Within HSE, NiSi (Pmmn) (+3.38% shear strain between [001] and [010]) is found to have a calculated band gap of 0.00 eV. In the lab, unstrained NiSi (Pnma) shows a band gap of 0 eV (metallic, no gap).
Within TASK, ordered Na0.75Li0.25HSe (P1) is found to have a calculated band gap of 4.88 eV.
GaI4NaRb2 (P2/m) (fixed K2NaGaI4 cell) was studied in HSE03, where its calculated band gap equals 3.51 eV.
Within HSE, LiZrRhSi (F-43m) is found to have a calculated band gap of 2.19 eV.
CaSnTe2 (R-3m) was studied in r²SCAN, where its calculated band gap equals 1.37 eV.
Au3S4Ta (P-43m) was studied in GW (G₀W₀@r²SCAN), where its calculated band gap equals 1.17 eV.
O4Pb2Sn (P1) was studied in HSE, where its calculated band gap equals 2.88 eV.
Within r²SCAN+D3(BJ), ordered Mo0.5W0.5Se2 (P-6m2) is found to have a calculated band gap of 1.02 eV. In the lab, Mo0.5W0.5Se2 (monolayer, P63/mmc) shows an optical gap of 1.57 eV (monolayer, 300 K, photoluminescence).
Within r²SCAN, BiGaO3 (Cm) (pressure: 12 GPa) (remark: doubtful: the cell may not be fully relaxed) is found to have a calculated band gap of 2.34 eV.
CuLaOS (P4/nmm) was studied in GW (G₀W₀@r²SCAN), where its calculated band gap equals 2.89 eV. When it is measured, the band gap is 3.1 eV (ZrCuSiAs type, direct).
BeCd2Te3 (Cc) was studied in mTASK, where its calculated band gap equals 2.91 eV.
Within HISS, BaCaBeSb2 (Cmc21) (+1.6% biaxial strain in the (100) plane) is found to have a calculated band gap of 0.86 eV.
Li5Mn (Cmmm) (fixed MnPt5 cell) was studied in PBEsol+DMFT, where its calculated band gap equals 0.00 eV.
He (Pm-3n) was studied in r²SCAN+D3(BJ)-ATM+SOC, where its calculated band gap equals 18.25 eV.
Within HSE, Ag2Ni3In (R-3m) (on the lattice of Mg2Ni3In) is found to have a calculated band gap of 0.00 eV.
InKMg2S2Se2 (Fmm2) was studied in HSE, where its calculated band gap equals 2.92 eV.
Within HSE, HfTa2W3 (Cmm2) (fixed TiTa2W3 cell) is found to have a calculated band gap of 0.00 eV.
GeO8Si2Ti (Immm) was studied in HSE, where its calculated band gap equals 3.51 eV.
Ba4PI4Br (C2/m) was studied in HSE, where its calculated band gap equals 2.39 eV.
RuAgZnSn (F-43m) was studied in optB88-vdW, where its calculated band gap equals 0.00 eV.
AsLuNbO8Y (I-4m2) was studied in TASK, where its calculated band gap equals 5.51 eV.
ordered In0.75Al0.25P0.75As0.25 (R3m) (fixed In3AlP3Sb cell) was studied in HISS, where its calculated band gap equals 1.66 eV.
In3AlSb4 (Pm) was studied in r²SCAN, where its calculated band gap equals 0.46 eV.
ordered Cd0.6Zn0.4Se0.6S0.2Te0.2 (Cm) was studied in HSE12s, where its calculated band gap equals 1.38 eV.
Co2NiPtSi2 (P-4m2) was studied in HISS, where its calculated band gap equals 0.00 eV.
kesterite Cu2S4SnZn (+2.4% biaxial (001) strain at constant perpendicular cell length) was studied in revPBE0, where its calculated band gap equals 1.87 eV.
Within HSE, rock-salt TaC (Fm-3m) is found to have a calculated band gap of 0.00 eV.
BaBi2O4 (C2/m) was studied in r²SCAN, where its calculated band gap equals 1.94 eV.
Within DFT-LDA, AlN2Ti2V (Imm2) is found to have a calculated band gap of 0.00 eV.
Within WC, Cu2Ga2Y (I4/mmm) is found to have a calculated band gap of 0.00 eV.
Within GW (G₀W₀@r²SCAN), ordered YAl0.5In0.5Br4 (P-1) is found to have a calculated band gap of 3.42 eV.
Within HSE06+D3(BJ), ordered In0.5Ga0.5S0.25Se0.75 (R3m) is found to have a calculated band gap of 1.32 eV.